Ag<sub>4</sub>Au (I4/mmm, #139) by r2SCAN meta-GGA -> volume per atom 17.3 Å³ per atom
Be<sub>3</sub>SnS<sub>3</sub>Se (Pmm2, #25) by PET-OMat-S (machine-learned potential) -> volume per atom 18.7 Å³ per atom
V<sub>2</sub>FeBaAgNaO<sub>8</sub> (P3m1, #156), (0001) biaxial strain, ε = -1% by PET-OMAD-S (machine-learned potential) -> volume per atom 12.5 Å³ per atom
K2NiF4-type Ca<sub>2</sub>GeO<sub>4</sub> by DFT (PBEsol) -> volume per atom 11.6 Å³ per atom; vs observed: Ca2GeO4 (Pnma): volume 14.46 Å³/atom (295 K, diffraction)
Hg<sub>3</sub>AgNb<sub>6</sub> (Amm2, #38) by HSEsol+SOC -> volume per atom 18.0 Å³ per atom
Au<sub>3</sub>Pd<sub>4</sub>Mo (I4/mmm, #139) by PET-OMat-S (machine-learned potential) -> volume per atom 16.2 Å³ per atom
NiMoNb<sub>2</sub>Ti<sub>2</sub> (P4mm, #99), (110) biaxial strain, ε = -3% by r2SCAN meta-GGA -> volume per atom 15.5 Å³ per atom
Ti5Mg3 (Cmmm) by EAM (force field) -> volume per atom 19.3 Å³ per atom
VGa12 (Im-3) by DFT (PBEsol) -> volume per atom 16.5 Å³ per atom
CuAu<sub>3</sub>Sc<sub>4</sub> (P4/mmm, #123), (001) biaxial strain, ε = +0.75% by DFT (PBEsol) -> volume per atom 18.5 Å³ per atom
Pb<sub>5</sub>Se<sub>5</sub>Te (C2/m, #12) by DFT (PBEsol) -> volume per atom 30.0 Å³ per atom
In<sub>2</sub>NaAgTe<sub>4</sub> (Pmm2, #25) by BEEF-vdW -> volume per atom 38.0 Å³ per atom